Computed values

compound & symmetry & system & functional & remark & result & measured \\
\hline
HfZr$_{2}$NbO$_{8}$ & P$\bar{4}$m2, no. 115 & -3% biaxial strain in the (110) plane & PBEsol & doubtful & average DOS within approximately ±0.4 eV of the Fermi level 0.247 states/eV per atom & - \\
MgCdSe2 & R3m & - & PBE & - & lowest zone-center optical phonon frequency (negative if imaginary) 44.62 1/cm & - \\
Ca$_{3}$Co$_{2}$Ge$_{3}$ & Cmcm, no. 63 & - & PBE & - & V/N 20.0 Å³ per atom & - \\
Al7P2As5 & R3m & - & PBE & without LO-TO splitting & ω$_{max}$(Γ) 440 1/cm & - \\
MnSnCl6 & R3 & - & LDA & doubtful & m$_{e}$* 1.07 m₀ & - \\
calcite CaCO$_{3}$ & - & +0.75% shear strain between [1-100] and [0001] & r2SCAN & - & mean nearest-neighbor separation 1.505 Å; shortest center-to-vertex distance in the O coordination polyhedron 1.291 Å; maximum first-shell bond length around oxygen 1.291 Å & - \\
ordered Mg$_{0.75}$Zn$_{0.25}$O & Pm$\bar{3}$m, no. 221 & +2.4% uniaxial strain along [111] & rigid-ion Morse (force field) & - & V/N 9.5 Å³ per atom & - \\
ordered Sn$_{0.2}$Si$_{0.8}$C & R3m, no. 160 & - & PBEsol & - & m$_{e}$* 0.39 m₀ & - \\
Cu$_{2}$Ga$_{2}$SSe$_{3}$ & C2, no. 5 & - & PET-OMat-S (machine-learned potential) & - & bulk modulus K 63 GPa & - \\
ordered W$_{0.25}$Mo$_{0.75}$O$_{2}$ & P$\bar{6}$m2, no. 187 & -1% uniaxial strain along [1-100] & LDA & - & direction-averaged hole mass m$_{h}$ (harmonic mean) 0.527 m₀ & - \\
SiO$_{2}$ & I$\bar{4}$m2, no. 119 & +0.75% biaxial strain in the (100) plane & WC & - & calculated minimum direct energy gap 6.462 eV & unstrained SiO2 (P42/mnm): optical gap = 8.75 eV (single crystal, 290 K, optical absorption threshold) \\
ordered Ge$_{1.5}$Si$_{1.5}$N$_{4}$ & Pm, no. 6 & - & PBEsol & - & direction-averaged hole mass m$_{h}$ (harmonic mean) 1.311 m₀ & - \\